With HSE06, we obtain for ZnCdSn4O6 in Pm (at 2.5 GPa) a calculated smallest direct gap of 1.796 eV. In the lab, Mo3S4 (Mo6PbS8 type, R-3) at ambient pressure shows a band gap of 0 eV (a metal, no gap). Calculations on Chevrel-phase Mo₃S₄ (pressure: 3 GPa) with HSEsol yield a calculated band gap of 0.0 eV. Measurements on C2H6Br2SSe (P21/c) at ambient pressure find a volume of 14.88 Å³/atom (100 K, diffraction). With HSE06+D3(BJ), we obtain for C₂H₆Br₂SSe in P2₁/c (pressure: 1.5 GPa) a volume of 13 Å³ per atom. With MS1, we obtain for Mo₃Ru₂Cu₃ in R32 a density of states within about 0.2 eV of the Fermi level of 0.620 states/eV per atom. Calculations on Y₂Zn₂Pb in P4/mbm with PET-OMAD-S (machine-learned potential) (remark: without LO-TO splitting) yield a highest zone-center phonon of 212 cm⁻¹. When unstrained Mn2N (phase not stated) is measured, the density is 6.572 g/cm³ (X-ray density). With r2SCAN, we obtain for dimanganese nitride in Pnnm (+1% isotropic strain within the (001) plane) a lattice constant a of 4.424 Å, a lattice constant b of 4.972 Å, a lattice constant c of 2.774 Å, a density of 6.742 g/cm³, a mean distance to the nearest neighbour of 1.958 Å and a shortest distance from N to its first shell of neighbours of 1.958 Å. Calculations on Rh₆Pt in C2/m with GFN1-xTB (tight binding) yield a shear modulus (Hill average) of 64.73 GPa, a Young's modulus (Hill average) of 173.3 GPa, a Poisson's ratio (Hill average) of 0.339, a longitudinal speed of sound in a polycrystal of 4.508 km/s, a transverse speed of sound in a polycrystal of 2.226 km/s and an elastic Debye temperature of 303.4 K. Calculations on LaCuO₃ in R3̄c (-3% uniaxial deformation along [0001]) with BEEF-vdW yield a density of states within about 0.2 eV of the Fermi level of 0.306 states/eV per atom, an energy relative to the unstrained cell of 6.508 meV/atom and a uniaxial stress, positive in tension of -5.530 GPa. With HSE06, we obtain for RuFeCoGa in P4̄2m a magnetic moment of 1.3 μB per atom. Calculations on ScBiSe₃ in P1̄ with PBEsol yield an electron effective mass of 0.92 electron masses. With LAK, we obtain for SrMg4Ge3 in P4/mmm (remark: doubtful: it includes the strain energy of another functional's geometry) a formation energy of -0.3 eV per atom. With PBEsol+D3(BJ), we obtain for NaInO2 in R-3m (-2.4% uniaxial strain along [1-100]) an energy relative to the unstrained cell of 4.536 meV/atom and a uniaxial stress, positive in tension of -4.944 GPa. With PBEsol, we obtain for Ba₃SrPd₄Te₄ in C2 (-0.75% isotropic strain within the (010) plane) (remark: doubtful: the gap is so narrow that the bands may be inverted) a hole mass (harmonic mean over directions) of 0.400 m_e. Calculations on Ba2Ir3Pt in R-3m with BLYP yield a density of states within about 0.4 eV of the Fermi level of 0.836 states/eV per atom. Calculations on Au2Al2S3Te in C2 with PBEsol+D3(BJ) yield a hole mass (harmonic mean over directions) of 0.566 m_e. Calculations on Ca₂MnO₃ in Immm with LDA (remark: doubtful: it includes the strain energy of another functional's geometry) yield a formation energy of -2.6 eV per atom. With r2SCAN+D3(BJ), we obtain for CuSn2O3 in P4mm a volume of 16 Å³ per atom. With HSE06, we obtain for Li₂SnGeTe₄ in Cm (remark: doubtful: it includes the strain energy of another functional's geometry) a formation energy of -0.5 eV per atom. Calculations on UFeGa in P6̄2m (+2.4% uniaxial deformation along [0001]) with AM05 yield a magnetic moment of 0.2 μB per atom. In the lab, unstrained CdTe (zincblende, F-43m) shows a hole mass of 0.75 m_e (300 K). Calculations on hexagonal cadmium telluride (biaxially strained by +1.6% in the (101̄0) plane, cell otherwise fixed) with GLLB-SC yield a hole mass (harmonic mean over directions) of 0.235 m_e. Calculations on TaNb₂Mn₃ in I4/mmm with PBEsol yield a volume of 14 Å³ per atom. Calculations on RuCoSi₄ in R3̄m with r2SCAN yield a lattice constant a of 3.776 Å, a lattice constant c of 39.80 Å, a density of 5.521 g/cm³ and a mean distance to the nearest neighbour of 2.331 Å. With HSE06, we obtain for Ir3Fe in P63/mmc (remark: not the ground state) a density of states within about 0.2 eV of the Fermi level of 0.606 states/eV per atom, a spin polarisation near the Fermi level of 20.44 % and a largest spin moment on one atom of 3.573 μB. Experiment gives XeF2 (solid, I4/mmm) a formation enthalpy of -164 kJ/mol (298 K). Calculations on xenon difluoride in Fm3̄m with rVV10 (remark: doubtful: a missing or small moment may come from starting with too little spin, or none) yield a formation energy of 0.0 eV per atom.